| formula | symmetry | experiment | theory | largest local spin moment inside an integration sphere [Bohr magnetons] | energy difference E_non-AM − EAM between the most stable non-altermagnetic and altermagnetic orders [meV per magnetic atom] |
|---|---|---|---|---|---|
| Cr2GaN | No. 194 | ordered moment 1.56 μB (for Cr, 6 K, neutron powder diffraction) | r²SCAN | 2.20 | -151 |